Calculated properties

Task: estimate the GGA-PBE result for Nd3Co11B4 (P6/mmm).
Answer: lattice parameter along the a axis 5.129 Å and c-axis lattice parameter 9.714 Å
In experiments on it, a = 5.129, c = 9.772 Å (diffraction).

Task: estimate the r²SCAN result for Pd2PbO3 (Cmmm, No. 65) (12 GPa).
Answer: lattice parameter along the a axis 4.076 Å, length of lattice vector b 12.15 Å, c-axis lattice parameter 3.143 Å, density 9.985 g cm⁻³, average nearest-neighbour interatomic distance 2.110 Å and smallest first-neighbour distance of lead 2.574 Å

Task: estimate the GGA-PBE result for GeSi2O6 (C2, No. 5) (+2% [001] uniaxial strain).
Answer: lattice parameter along the a axis 8.757 Å, length of lattice vector b 4.987 Å, c-axis lattice parameter 5.684 Å, density 3.008 g cm⁻³, average nearest-neighbour interatomic distance 1.646 Å and smallest first-neighbour distance of germanium 1.755 Å

Task: estimate the GGA-PBEsol result for monoclinic KO3Cl (P21/m).
Answer: lattice parameter along the a axis 4.626 Å, length of lattice vector b 5.597 Å, c-axis lattice parameter 7.047 Å, density 2.360 g cm⁻³, average nearest-neighbour interatomic distance 1.757 Å and lattice angle β of the conventional cell 109.0 degrees
Measurements on it find a = 4.657, b = 5.591, c = 7.099 Å (single crystal, single-crystal X-ray diffraction, on the paper's own axes) and a density of 2.32 g/cm³ (monoclinic, specific gravity).

Task: estimate the GGA-PBE result for Fe8TiZr3 (R3m, No. 160).
Answer: lattice parameter along the a axis 4.924 Å and c-axis lattice parameter 24.14 Å

Task: estimate the GGA-PBEsol result for In2Ba3O6 (I4/mmm, No. 139) (+1.2% [001] uniaxial strain).
Answer: lattice parameter along the a axis 4.171 Å, c-axis lattice parameter 21.78 Å, density 6.464 g cm⁻³, average nearest-neighbour interatomic distance 2.252 Å, smallest first-neighbour distance of indium 2.084 Å and longest In–X distance (X = first-shell neighbor) 2.127 Å
Measurements on unstrained In2Ba3O6 (I4/mmm) find a = 4.187, c = 21.704 Å (diffraction).

Task: estimate the GGA-PBE result for Sn2PbBaO6 (Pmm2, No. 25) (biaxial ε∥ = +2%, (100) plane).
Answer: lattice parameter along the a axis 4.126 Å, length of lattice vector b 8.495 Å, c-axis lattice parameter 4.259 Å, density 7.542 g cm⁻³, average nearest-neighbour interatomic distance 2.219 Å and smallest first-neighbour distance of barium 2.927 Å

Q: What does PBE+D3(BJ) give for V2ZrSSe5 (P3m1, No. 156) (biaxial ε∥ = -3.6%, (0001) plane)?
A: The lattice parameter along the a axis is 3.348 Å, the c-axis lattice parameter is 17.90 Å, the density is 5.924 g cm⁻³, the average nearest-neighbour interatomic distance is 2.504 Å, the smallest first-neighbour distance of selenium is 2.482 Å and the longest Se–X distance (X = first-shell neighbor) is 2.649 Å.

Q: What does PBE+D3(BJ) give for Mo3WTe8 (Pm, No. 6) (biaxial ε∥ = +1%, (001) plane)?
A: The lattice parameter along the a axis is 6.367 Å, the length of lattice vector b is 3.503 Å, the c-axis lattice parameter is 13.15 Å, the density is 8.469 g cm⁻³, the average nearest-neighbour interatomic distance is 2.730 Å and the smallest first-neighbour distance of tungsten is 2.700 Å.

Q: What does GGA-PBEsol give for TlScF4 (P4/mmm) (+2% uniaxial strain along [001])?
A: The lattice parameter along the a axis is 3.988 Å, the c-axis lattice parameter is 6.767 Å, the density is 5.021 g cm⁻³, the average nearest-neighbour interatomic distance is 2.185 Å, the smallest first-neighbour distance of scandium is 1.994 Å and the longest Sc–X distance (X = first-shell neighbor) is 1.994 Å.

Q: What does GGA-PBE give for Mn3RuO8 (Pm, No. 6) (-0.8% [100] uniaxial strain) (remark: not the ground state; doubtful)?
A: The lattice parameter along the a axis is 4.697 Å, the length of lattice vector b is 2.904 Å, the c-axis lattice parameter is 9.392 Å, the density is 5.105 g cm⁻³, the average nearest-neighbour interatomic distance is 1.909 Å and the smallest first-neighbour distance of ruthenium is 1.941 Å.

Task: estimate the GGA-PBEsol result for Ni2PtCo2 (R-3m, No. 166) (biaxial ε∥ = -0.8%, (0001) plane).
Answer: lattice parameter along the a axis 2.550 Å, c-axis lattice parameter 30.68 Å, density 12.40 g cm⁻³, average nearest-neighbour interatomic distance 2.451 Å, smallest first-neighbour distance of platinum 2.550 Å and longest Pt–X distance (X = first-shell neighbor) 2.640 Å

Task: estimate the GGA-PBEsol result for AlTi4N3 (P63/mmc, No. 194) (-1.5% [0001] uniaxial strain).
Answer: lattice parameter along the a axis 2.974 Å, c-axis lattice parameter 22.92 Å, density 4.926 g cm⁻³, average nearest-neighbour interatomic distance 2.158 Å, smallest first-neighbour distance of aluminum 2.783 Å and longest Al–X distance (X = first-shell neighbor) 2.974 Å
Measurements on unstrained AlTi4N3 (413 MAX phase, P63/mmc) find a = 2.988, c = 23.372 Å. Measurements on unstrained AlTi4N3 (P63/mmc) find a density of 4.6 g/cm³ (polycrystal, under 1 vol% TiN).

Task: estimate the GGA-PBE result for NiPt2Fe (P4/mmm, No. 123) (+2.4% [001] uniaxial strain).
Answer: lattice parameter along the a axis 2.700 Å, c-axis lattice parameter 7.580 Å, density 15.16 g cm⁻³, average nearest-neighbour interatomic distance 2.690 Å, smallest first-neighbour distance of nickel 2.690 Å and longest Ni–X distance (X = first-shell neighbor) 2.700 Å
When unstrained NiPt2Fe (ferronickelplatinum, P4/mmm) is measured, a = 3.871, c = 3.635 Å and the density is 15.39 g/cm³.

Task: estimate the GGA-PBEsol result for theta-alumina (+1% [001] uniaxial strain).
Answer: lattice parameter along the a axis 11.74 Å, length of lattice vector b 2.921 Å, c-axis lattice parameter 5.693 Å, density 3.579 g cm⁻³, average nearest-neighbour interatomic distance 1.794 Å and smallest first-neighbour distance of oxygen 1.763 Å
Experimentally, Al2O3 (C2/m) has a = 11.854, b = 2.904, c = 5.622 Å (neutron powder diffraction, on the paper's own axes). Experimentally, unstrained Al2O3 (θ, C2/m) has a density of 3.56 g/cm³ (293 K).

Task: estimate the GGA-PBEsol result for Ta2LiNaO6 (R3, No. 146).
Answer: lattice parameter along the a axis 5.284 Å, c-axis lattice parameter 14.90 Å, density 6.746 g cm⁻³ and average nearest-neighbour interatomic distance 1.986 Å

Task: estimate the PBE+D3(BJ) result for Hf3ZrSe8 (P2/m).
Answer: lattice parameter along the a axis 6.068 Å, length of lattice vector b 7.448 Å, c-axis lattice parameter 6.442 Å, density 7.178 g cm⁻³, average nearest-neighbour interatomic distance 2.670 Å and lattice angle β of the conventional cell 90.03 degrees

Task: estimate the GGA-PBE result for AgHf2 (Fmmm, No. 69).
Answer: lattice parameter along the a axis 4.554 Å, length of lattice vector b 4.559 Å, c-axis lattice parameter 12.02 Å, density 12.38 g cm⁻³ and average nearest-neighbour interatomic distance 3.021 Å

Task: estimate the GGA-PBE result for TaTlO4 (Cmc21, No. 36) (biaxial ε∥ = +0.8%, (001) plane).
Answer: lattice parameter along the a axis 3.784 Å, length of lattice vector b 16.54 Å, c-axis lattice parameter 5.551 Å, density 8.591 g cm⁻³, average nearest-neighbour interatomic distance 2.050 Å and smallest first-neighbour distance of thallium 2.298 Å

Q: What does GGA-PBEsol give for PtIrCoRuSi8 (Pmm2, No. 25) (biaxial ε∥ = -1.2%, (001) plane)?
A: The lattice parameter along the a axis is 3.808 Å, the length of lattice vector b is 5.860 Å, the c-axis lattice parameter is 7.790 Å, the density is 7.374 g cm⁻³, the average nearest-neighbour interatomic distance is 2.356 Å and the smallest first-neighbour distance of platinum is 2.478 Å.

Q: What does GGA-PBE give for Mg2Ag3In3 (P-6m2)?
A: The lattice parameter along the a axis is 6.370 Å, the c-axis lattice parameter is 4.775 Å, the density is 7.093 g cm⁻³ and the average nearest-neighbour interatomic distance is 2.998 Å.

Q: What does PBE+U give for Ag2Mn3TiO8 (Cmc21, No. 36)?
A: The lattice parameter along the a axis is 5.869 Å, the length of lattice vector b is 11.62 Å and the c-axis lattice parameter is 9.994 Å.

Q: What does GGA-PBE give for In3Cu4ScO8 (C2/m, No. 12) (biaxial ε∥ = +1.6%, (001) plane)?
A: The lattice parameter along the a axis is 12.01 Å, the length of lattice vector b is 3.370 Å, the c-axis lattice parameter is 11.38 Å, the density is 5.664 g cm⁻³, the average nearest-neighbour interatomic distance is 1.955 Å and the smallest first-neighbour distance of scandium is 2.142 Å.

Task: estimate the GGA-PBEsol result for Li3Al2Sb2 (C2/m).
Answer: lattice parameter along the a axis 14.27 Å, length of lattice vector b 4.011 Å, density 3.644 g cm⁻³, average nearest-neighbour interatomic distance 2.697 Å and lattice angle β of the conventional cell 111.8 degrees